DFT results

formula, space group, system, method, remark, result, observed
MgZr4N5, I4/m, interstitial Si, r²SCAN, with one N atom pushed out of its site, binding energy (BE) of one additional Si atom -7.17 eV; relaxation volume Ω_rel of an interstitial silicon atom 23.5 Å³, -
C12 F10 N2, #15, (311) surface, r2SCAN+rVV10, -, surface energy σ 0.1 J/m^2, -
O1 Sc3 V1, #123, -, r²SCAN, -, bulk elastic modulus 97 GPa, -
Al2 C2 N1 Ti5, #166, -, r²SCAN, -, bulk elastic modulus 166 GPa, -
Bi1 Ir6 O36 Sc17, #1, -, r2SCANh, -, total magnetic moment per atom 0.0 μB per atom, -
Cr2 Li3 O6 V1, #12, -, r2SCAN+U, -, volumetric mass density 4.27 g/cm^3; E_hull (compound itself excluded from the hull) 2 meV per atom, -
KSi2BO6, P212121, -, r²SCAN, -, depth of the hole polaron level 2.71 eV; self-trapped hole (STH) binding energy 1.048 eV, -
Nb2 Ni1 Se4, #164, (0001) surface, r2SCAN+rVV10, -, surface energy σ 0.2 J/m^2, -
Hg3VO2F6, R-3m, (0001) surface, r2SCAN+rVV10, -, semilocal EA 5.92 eV; semilocal IP 6.40 eV, -
ScCuIn2, Cmcm, (041) surface, r2SCAN+rVV10, -, surface energy σ 1.1 J/m^2, -
Sb2 Sr1 Zn2, #164, -, "derived from r2SCAN, and from the RPA on the lowest face (on RPBE's orbitals, with r2SCAN's relaxation)", -, "Rice–Thomson ratio μb/γ (b = atomic spacing, γ = RPA surface energy) 15.1", -
Ca4 S3, #166, -, r2SCAN+rVV10, -, total magnetic moment per atom 0.0 μB per atom, -
Ba2 Ge1 Se4, #11, -, r²SCAN, -, cell volume per atom 32 Å^3/atom, volume = 30.72 Å³/atom (diffraction)
La2CrN3, Immm, -, r2SCAN+rVV10, -, site magnetic moment (max.) 2.09 μB; μ_0M_s 0.00 T; absolute value of the spin polarization at E_F 0.00 %; energy gain of the FM state over the most stable alternative spin configuration -176 meV per magnetic atom, -
Ge1 O6 Te1 Zn1, #163, (112̄4) surface, r²SCAN, -, surface energy σ 0.9 J/m^2, -
Cu5 Pt4, #139, (301) surface, r²SCAN, -, r2SCAN-calculated carbon adsorption energy ΔE_C 2.061 eV; r²SCAN adsorption energy of CH₃ 0.37 eV; ΔE(C*) − ΔE(CH₃*) computed with r2SCAN 1.69 eV, -
paratellurite (tellurium dioxide), -, substitutional Sn on the Te site, "r2SCAN, against HSE06's band edges", -, acceptor transition level relative to the valence band maximum 2.26 eV; deepest defect level measured from the nearest band edge 1.90 eV; defect emission peak energy 1.27 eV; classical barrier for nonradiative carrier capture 0.41 eV, -
Br2 Hg1 N1 O3 Rb1, #194, -, HSE, -, calculated band-gap energy 4.2 eV, -
Pr2Ir3Al, R-3m, -, r²SCAN, 4f moments left out, total magnetic moment per atom 0.0 μB per atom, -
wurtzite magnesium telluride, -, -, r2SCAN+rVV10, -, hydrogenic donor ionization energy E_D 54.6 meV; a_B* of a hydrogen-like donor 18.3 angstrom; static dielectric constant for point-charge screening 7.2, -
Ca1 F6 Nb1, #166, -, HSE, -, cell volume per atom 19 Å^3/atom, -
Ca1 Pt1, #63, -, r²SCAN, -, heat of formation -0.9 eV/atom, -
NbCoSn half-Heusler, -, -, "the study of doping limits (r2SCAN, against HSE06's band edges)", -, n-type doping limit below the conduction band minimum -0.37 eV; p-type pinning level E_pin − E_VBM 0.19 eV, -
Zn2SeS, P-4m2, -, "the study of doping limits (r2SCAN+rVV10, against HSE06's band edges)", -, n-type doping limit below the conduction band minimum 0.05 eV; p-type pinning level E_pin − E_VBM -0.45 eV; doping limit (lesser of n-type and p-type) -0.45 eV, -
As1 Cu1 Mg1, #62, -, r2SCAN+rVV10, -, bulk elastic modulus 90 GPa, -
Fe3 Si1 Zr2, #63, -, r²SCAN, -, cell volume per atom 15 Å^3/atom, -
Ag16 Ge8 Hg7 Nb1 S32, #1, -, r²SCAN, the magnetic order is undecided, total magnetic moment per atom 0.0 μB per atom, -
corundum-type Ti2O3, R-3c, -, r2SCAN+rVV10, -, shear modulus 97 GPa; Young's modulus E 256 GPa, shear modulus = 94.5 GPa
Pt3 Sc2 Sr1, #123, (001) surface, r²SCAN, -, E_vac − E_F 2.2 eV, -
Co2 Ni3 Th1, #65, -, r²SCAN, -, crystal elongation from the Wulff construction 1.093; Wulff shape flatness 1.01; dominant facet family's share of the equilibrium crystal shape (ECS) area 22 %; weighted surface energy of the Wulff shape 2.06 J/m^2; formation energy of a 5 nm nanoparticle -0.016 eV/atom; sphericity (Wulff construction) 0.97, -
O6 Sn1 Sr4, #167, -, r²SCAN, -, crystal elongation from the Wulff construction 1.46; Wulff shape flatness 1; dominant facet family's share of the equilibrium crystal shape (ECS) area 45 %; weighted surface energy of the Wulff shape 1.00 J/m^2; formation energy of a 5 nm nanoparticle -2.620 eV/atom; sphericity (Wulff construction) 0.93, -
ordered Hf₀.₇₅Zr₀.₂₅O₂, #121, -, HSE, -, calculated minimum direct band gap 6.19 eV, -